vdW-DF2 run on Tl3Cd2Cl7 [#139] finished: cell volume per atom = 31.7 Å³/atom
LDA run on beta-PbO2, +0.5% biaxial strain in the (110) plane finished: cell volume per atom = 13.4 Å³/atom; vs experiment: unstrained PbO2 (P42/mnm): volume 13.88 Å³/atom (diffraction)
rev-vdW-DF2 run on BaCu2SiTe3Se [Cm] finished: cell volume per atom = 28.5 Å³/atom
MACE-MPA-0 (machine-learned potential) run on AgAlSe2 [P3m1], +0.5% uniaxial strain along [1-100] finished: cell volume per atom = 22.1 Å³/atom; vs experiment: unstrained AgAlSe2 (I-42d): volume 23.83 Å³/atom (diffraction)
r²SCAN run on Ti2Ru3PtAl2 [#123] finished: cell volume per atom = 14.1 Å³/atom
B3PW91 run on AgCuHgSnS4 [I-4] finished: cell volume per atom = 23.2 Å³/atom
r2SCAN+D4 run on Zn2GaAl3O8 [#166], +2.4% biaxial strain in the (0001) plane finished: cell volume per atom = 9.9 Å³/atom
HISS+SOC run on Hf3CO2 [Immm], -1% biaxial strain in the (001) plane finished: cell volume per atom = 11.9 Å³/atom
PET-OMat-S (machine-learned potential) run on KYS2 [R-3m] finished: cell volume per atom = 26.2 Å³/atom; vs experiment: volume 25.54 Å³/atom (293 K, diffraction)
PBEsol run on Sn7Si [#160], +1.5% biaxial strain in the (11-20) plane finished: cell volume per atom = 33.5 Å³/atom
Stillinger-Weber (force field) run on CdZn4Te5 [#160] finished: cell volume per atom = 29.4 Å³/atom
LDA run on BaZnBO3F [#174] finished: cell volume per atom = 12.9 Å³/atom; vs experiment: volume 13.59 Å³/atom (diffraction)
r²SCAN run on NiMn [R-3m] finished: cell volume per atom = 12.2 Å³/atom; vs experiment: NiMn (P4/mmm): volume 11.89 Å³/atom (diffraction)
HSE06 run on In3AsS3 [#8], +4.5% uniaxial strain along [001] finished: cell volume per atom = 29.2 Å³/atom
optB88-vdW run on SrGa2S4 [I422] finished: cell volume per atom = 23.9 Å³/atom
PBEsol run on Mg8SeSTe6 [#6], -1% uniaxial strain along [010] finished: cell volume per atom = 30.7 Å³/atom